CHGNet 0.3.0 (machine-learned potential) run on InZnPO in Pmc21, no. 26, -1.5% strain applied along the [100] axis (remark: doubtful: it relaxed to a cell whose proportions differ from the given one's by over 8%) finished: volume = 18.5 Å³/atom
r2SCAN run on Mn2FePtNi8 in Cm, -0.8% biaxial strain in the (100) plane finished: volume = 11.4 Å³/atom
r2SCAN run on GaBiSeO6 in P312, no. 149 finished: volume = 12.1 Å³/atom
PBEsol run on InCuPd2 in P4/mmm, no. 123, +1% equibiaxial strain in (110) finished: volume = 15.1 Å³/atom
SevenNet-l3i5 (machine-learned potential) run on Al5Ga2Sb7 in R3m, no. 160, +1% equibiaxial strain in (0001) finished: volume = 30.5 Å³/atom
r2SCAN+D3(BJ) run on C6H7NO3 in P21/m, no. 11 finished: volume = 9.0 Å³/atom [experimental value: volume = 9.54 Å³/atom (200 K, diffraction)]
PBEsol run on V5MoSi2 in P-4m2 finished: volume = 13.0 Å³/atom
vdW-DF3-opt1 run on PdTa in P4/nmm, no. 129 finished: volume = 16.3 Å³/atom
HISS run on CdPd7 in Fm-3m, no. 225, -1.2% equibiaxial strain in (110) finished: volume = 15.2 Å³/atom
HSEsol run on Rh3Ni3Ag2Al8 in P4/mmm finished: volume = 13.1 Å³/atom
HSE06 run on Fe9Al2Ga in P-3m1 finished: volume = 12.9 Å³/atom
PET-OMat-S+D3(BJ) (machine-learned potential) run on ZnBeTe2 in P-4m2, no. 115 finished: volume = 24.9 Å³/atom
r2SCAN run on Ba2V2O5 in P4/mmm finished: volume = 13.6 Å³/atom
PET-OMat-S (machine-learned potential) run on ScHgCsCl6 in P312, no. 149 finished: volume = 35.2 Å³/atom
rigid-ion Morse (force field) run on scheelite-type zirconium orthosilicate, 8 GPa finished: volume = 9.7 Å³/atom [experimental value: ZrSiO4 (I41/a) at ambient pressure: volume = 10.09 Å³/atom (diffraction)]
HSE06 run on gamma-tellurium(IV) oxide, -1% strain applied along the [001] axis finished: volume = 16.2 Å³/atom [experimental value: unstrained TeO2 (P212121): volume = 15.23 Å³/atom (diffraction)]
rVV10 run on Sn2SSe3 in Cm, no. 8 finished: volume = 32.0 Å³/atom
PET-OMAD-S (machine-learned potential) run on hP12-tungsten diboride finished: volume = 9.1 Å³/atom [experimental value: volume = 8.91 Å³/atom (diffraction)]
HSE06+D3 run on C14H14N4O4 in P-1, no. 2, +3% equibiaxial strain in (100) finished: volume = 9.7 Å³/atom [experimental value: unstrained C14H14N4O4 (P-1): volume = 9.93 Å³/atom (298 K, diffraction)]
PBEsol run on Al2AgAsSe2 in I-4m2, no. 119 finished: volume = 23.8 Å³/atom
SevenNet-l3i5 (machine-learned potential) run on Al2MgTe4 in I422, no. 97, 4 GPa finished: volume = 26.9 Å³/atom
MACE-MPA-0 (machine-learned potential) run on β-trilithium tantalate in C2/c, no. 15, -3% strain applied along the [100] axis finished: volume = 9.6 Å³/atom [experimental value: unstrained Li3TaO4 (C2/c): volume = 9.43 Å³/atom (293 K, diffraction)]
r2SCAN run on SrCu4P3 in P4/mmm finished: volume = 15.3 Å³/atom
r2SCAN run on MoFeSr2Se6 in Fm-3m, no. 225 (remark: doubtful) finished: volume = 25.0 Å³/atom
HSE06 run on Al2Cd3Sr in P6/mmm, no. 191 finished: volume = 23.9 Å³/atom
r2SCAN+rVV10 run on C4Cl3CoO4Ge in R3, no. 146, 1 GPa finished: volume = 17.4 Å³/atom
BEEF-vdW run on InHCl2 in P21/m finished: volume = 30.7 Å³/atom
MACE-MPA-0 (machine-learned potential) run on Sr2MnNbO6 in Fm-3m, started as I4/mmm (remark: doubtful: the cell's symmetry or starting geometry may have kept it from a lower structure) finished: volume = 13.1 Å³/atom
PBEsol run on AgTiHf in I4mm, no. 107 finished: volume = 18.2 Å³/atom
r2SCAN run on SnCaSrO4 in Cmcm, no. 63 finished: volume = 14.4 Å³/atom
PBEsol+D3 run on GaAl4P5 in I-4, no. 82 finished: volume = 20.4 Å³/atom
PET-MAD-S 1.6 (machine-learned potential) run on VTi5C6 in C2/m finished: volume = 10.0 Å³/atom